Simulation summary

- SrCaSi2N4 (No. 82): r2SCAN calculated band gap 4.09 eV
- CaZn(SeCN)4 (No. 82): HSE06 calculated band gap 4.33 eV
- Be2Os(CN)6 (No. 71): r2SCAN+rVV10 calculated band gap 3.73 eV
- InSiTe3 (No. 162): GW (G0W0 from r2SCAN) calculated band gap 1.07 eV
- CuZn2GaS4 (No. 82): DD-r2SCANH with spin-orbit coupling calculated band gap 2.74 eV
- NbBi4 (P4/mcc): r2SCAN+rVV10 calculated band gap 0.00 eV
- Ca3Ga2Si3O12 garnet: HSE06 calculated band gap 6.44 eV
- Cs2SeI6 (Fm-3m): G0W0 with spin-orbit coupling calculated band gap 1.58 eV
- Pd2TeCl2 (C2/c): HSE06 calculated band gap 1.26 eV
- Rb2KPOS3 (No. 8): HSE06 calculated band gap 3.93 eV
- AlAsCl6 (No. 147): HSE06 calculated band gap 5.03 eV
- indium(II) telluride (No. 194): r2SCAN+rVV10 calculated band gap 0.66 eV; vs lab value: InTe (P63/mmc): band gap = 2.1 eV (film, 1 layer, scanning tunnelling spectroscopy)